{"formula": "Ta3Ru8Al3Sn2", "sg": "Pm-3m", "case": "(210) surface", "xc": "r2SCAN+rVV10", "surface formation energy [J/m^2]": 3.04}
{"formula": "B6As", "sg": "R-3m", "xc": "r²SCAN", "calculated density [g/cm3]": 3.59, "signed distance to the hull of all other phases (positive above) [meV per atom]": -180, "experiment": "density = 3.59 g/cm³ (boron carbide type, rhombohedral, 300 K, pycnometric)"}
{"formula": "ScGa3Al2", "sg": "P-4m2", "xc": "r²SCAN", "enthalpy of formation [eV/atom]": -0.23}
{"formula": "MnFeCrO4", "sg": "Imma", "xc": "r2SCAN+U", "magnetic moment [Bohr magnetons per atom]": 0.43, "experiment": "MnFeCrO4 (spinel, Fd-3m): saturation moment per atom = 0.0357 μB"}
{"formula": "Ag12Cd12ScGa11Te36", "sg": "Cm", "case": "no spin", "xc": "r2SCAN+rVV10", "calculated band-gap energy [eV]": 0.41}
{"formula": "cobalt gallium germanide (Co3Ga2Ge2)", "sg": "Cmmm", "xc": "r²SCAN", "volume [A^3/atom]": 12.9}
{"formula": "TlNi2GeO3(AsO4)", "sg": "R-3", "xc": "r2SCAN+U+rVV10", "calculated band-gap energy [eV]": 3.75}
{"formula": "Ag2HgGeSeS3", "sg": "Cm", "case": "neutral V_Se defect", "xc": "HSE", "change in net magnetic moment per vacancy [μ_B]": 0.00}
{"formula": "CsIr10Zn4Al4As2", "sg": "P4/mmm", "xc": "r²SCAN", "Wulff-shape surface energy Σγ_hkl A_hkl/ΣA_hkl [J/m^2]": 0.76, "area fraction of the dominant facet family in the Wulff shape [%]": 70, "equilibrium morphology flatness": 4.75, "elongation of the Wulff polyhedron": 1, "equilibrium crystal shape (ECS) sphericity Ψ": 0.63, "formation energy of a 5-nanometer particle [eV/atom]": -0.439}
{"formula": "LiRhAl2", "sg": "Cmme", "xc": "GGA-PBEsol", "calculated density [g/cm3]": 5.03, "signed distance to the hull of all other phases (positive above) [meV per atom]": 58, "N(E_F) [per eV per atom]": 0.09}
{"formula": "CoSn8 intermetallic", "sg": "P-62m", "xc": "r2SCAN+rVV10", "enthalpy of formation [eV/atom]": 0.13}
{"formula": "nickel copper zinc germanide (NiCu10ZnGe4)", "sg": "P21/m", "case": "(010) surface, no spin", "xc": "r²SCAN", "surface formation energy [J/m^2]": 1.05}
{"formula": "sodium calcium manganese oxide (NaCa3Mn8O16)", "sg": "Pm", "xc": "r2SCAN+U", "enthalpy of formation [eV/atom]": -2.30}
{"formula": "ScPtAl intermetallic", "sg": "Imma", "xc": "r²SCAN", "r.m.s. velocity on the Fermi surface [10⁵ m/s]": 4.87, "ħω_p,a [eV]": 4.91, "ω_p (E ∥ b) [eV]": 3.61, "plasma frequency along the c axis [eV]": 4.89}
{"formula": "rocksalt VC", "sg": "Fm-3m", "xc": "r²SCAN", "bulk modulus B_0 [GPa]": 323}
{"formula": "chromium aluminum boride (Cr4AlB5)", "sg": "Cmcm", "xc": "r²SCAN", "volume [A^3/atom]": 8.6}
{"formula": "Ca2CuAu2", "sg": "C2/c", "xc": "r²SCAN", "magnetic moment [Bohr magnetons per atom]": 0.00}
{"formula": "CsAu3Ga4 intermetallic", "sg": "P4/mmm", "case": "(001) surface", "xc": "r2SCAN+rVV10", "surface formation energy [J/m^2]": 0.41}
{"formula": "rubidium silver phosphide (Rb5AgP2)", "sg": "R-3m", "xc": "HSE", "calculated lowest direct bandgap [eV]": 1.67, "calculated E_g^SOC [eV]": 1.35}
{"formula": "Gd16NbSi7O40", "sg": "P1", "xc": "HSE", "calculated band-gap energy [eV]": 2.45}
{"formula": "alpha-MoO3", "sg": "Pnma", "xc": "r2SCAN+U", "calculated band-gap energy [eV]": 3.26, "experiment": "band gap = 3.0 eV (orthorhombic layered)"}
{"formula": "Ca4MgSn3 intermetallic", "sg": "I4/mcm", "xc": "r²SCAN", "shear modulus G [GPa]": 21, "Young's modulus (Y) [GPa]": 53}
{"formula": "TaW2Mo2 intermetallic", "sg": "I4/mmm", "case": "dilute Cu impurity", "xc": "r²SCAN", "solution energy of Cu [eV]": 1.78, "enthalpy of solution of Cu at saturation [eV]": 1.78, "Cu-induced volume change per dopant atom [Å^3]": -4.6, "change in heat of solution ΔH_sol on going from the elemental reference to saturation [eV]": 0.00}
{"formula": "WMoSe3S", "sg": "P-6m2", "case": "(0001) surface", "xc": "r²SCAN", "surface formation energy [J/m^2]": 0.04}
{"formula": "copper magnesium aluminum oxide (CuMg14AlO16)", "sg": "Pmmm", "case": "(100) surface", "xc": "r²SCAN", "remark": "may be polar", "surface formation energy [J/m^2]": 1.03}
{"formula": "Fe2Pt3Al intermetallic", "sg": "P21/m", "xc": "r²SCAN", "maximum local magnetic moment [μ_B]": 3.25, "magnetization [T]": 0.98, "modulus of the electron spin polarization P(E_F) [%]": 6, "energy advantage of parallel spin alignment over the best alternative arrangement [meV per magnetic atom]": 43}
{"formula": "SrNb3F9", "sg": "P-1", "xc": "r²SCAN", "bulk modulus B_0 [GPa]": 28}
{"formula": "molybdenum chromium aluminum silicide (MoCrAl3Si)", "sg": "P2/c", "xc": "r²SCAN", "volume [A^3/atom]": 14.4}
{"formula": "CdZn15Ge15Sb32Po", "sg": "P-4", "xc": "HSEsol", "calculated band-gap energy [eV]": 0.19}
{"formula": "(20-1) Ca4TeS3 surface", "sg": "P21/m", "xc": "r2SCAN+rVV10", "surface formation energy [J/m^2]": 0.52}
{"formula": "lithium aluminum vanadium oxide (Li2Al2VO5)", "sg": "P-1", "xc": "r²SCAN", "magnetic moment [Bohr magnetons per atom]": 0.00}
{"formula": "Cs2Ge2SiO7", "sg": "P1", "xc": "r2SCAN+rVV10", "enthalpy of formation [eV/atom]": -2.20}